Calculated properties

When the MgLa2SiO6 (1 0 0) surface [I4/m, no. 87] (5.4 Å film) is calculated with HSE06 hybrid DFT, the theoretical smallest direct gap is 5.260 eV.
We ran HSE06 hybrid DFT on the RaSrCdSb2 (0 1 0) surface [Cmc21, no. 36] (9.4 Å film) and found that its theoretical smallest direct gap is 0.899 eV.
We ran r2SCAN meta-GGA on the (110) surface of CuBiSF2 [Cmcm] (3.7 Å film) and found that its theoretical smallest direct gap is 2.422 eV.
We ran DFT (PBEsol) on the Na4GaI5 (1 0 0) surface [C2/m, no. 12] (13.1 Å film) and found that its theoretical smallest direct gap is 2.751 eV.
Experiment gives bulk Cu2CdGeSe4 (orthorhombic, Pmn21) a band gap of 1.2 eV. We ran DFT-LDA on the (1 1 0) surface of Cu2CdGeSe4 (copper cadmium germanium selenide) [Pmn21, no. 31] (10.4 Å film) and found that its theoretical smallest direct gap is 0.728 eV.
Experimentally, bulk BeO (wurtzite, P63mc) has a band gap of 10.6 eV. We ran HISS on the (1 1 0) surface of BeO (beryllium oxide) [F-43m, no. 216] (10.8 Å film) and found that its theoretical smallest direct gap is 8.257 eV.
When a two-dimensional crystal of ZrSn2SSe5 [Cm, no. 8] (2 layers) is calculated with HSE12s, the theoretical smallest direct gap is 1.449 eV.
When the (11-20) surface of ZrHgS2 [R-3m] (7.2 Å film) is calculated with HSE06 hybrid DFT, the theoretical smallest direct gap is 1.293 eV.
When the GaMoO4F (1 0 0) surface [P4/nmm, no. 129] (16.9 Å film) is calculated with HSE06 hybrid DFT, the theoretical smallest direct gap is 4.554 eV.
We ran HISS on the HgZn2S3 (1 1 0) surface [P21, no. 4] (7.6 Å film) and found that its theoretical smallest direct gap is 3.275 eV.
When the K2Li2HfSe4 (0 1 0) surface [C2/m, no. 12] (8.0 Å film) is calculated with DFT (PBEsol), the theoretical smallest direct gap is 1.661 eV.
We ran HSE03 on Cu2CdGeS3Se [Cm, no. 8] and found that its theoretical smallest direct gap is 1.270 eV and its harmonic average of the effective mass of holes over crystal directions is 0.436 m_0.
When CsScS2 [P63/mmc, no. 194] is calculated with HISS, the theoretical smallest direct gap is 4.073 eV.
We ran HSE12s on CdHg2SeTe2 [Cmc21, no. 36] and found that its theoretical smallest direct gap is 0.537 eV.
We ran vdW-DF2 on a two-dimensional crystal of ScI3 (scandium iodide) [R-3, no. 148] (4 layers) and found that its theoretical smallest direct gap is 2.212 eV.
When the (100) surface of Cs2AgAuCl6 [I4/mmm] (14.4 Å film) is calculated with HISS+SOC, the theoretical smallest direct gap is 2.636 eV.